1. HfMoSi2C4 in P3m1: r2SCAN average volume per atom 12.3 Å³ per atom
2. ordered In1.5Al0.5Te3 in R3: LDA average volume per atom 30.0 Å³ per atom
3. BeCd2STe2 in I-4m2: LDA average volume per atom 25.7 Å³ per atom
4. orthorhombic perovskite magnesium titanium trioxide: r²SCAN+rVV10 average volume per atom 9.8 Å³ per atom [observed: MgTiO3 (R-3): volume 10.26 Å³/atom (diffraction)]
5. Ga3AlPAs3 in P3m1: PBEsol average volume per atom 22.0 Å³ per atom
6. InGa5P4As2 in P1: PBEsol average volume per atom 21.7 Å³ per atom
7. MgHg2Zn2S5 in Imm2: PET-OMAD-S (machine-learned potential) average volume per atom 22.2 Å³ per atom
8. famatinite (Cu3SbS4): SevenNet-l3i5 (machine-learned potential) average volume per atom 19.8 Å³ per atom [observed: volume 19.55 Å³/atom (diffraction)]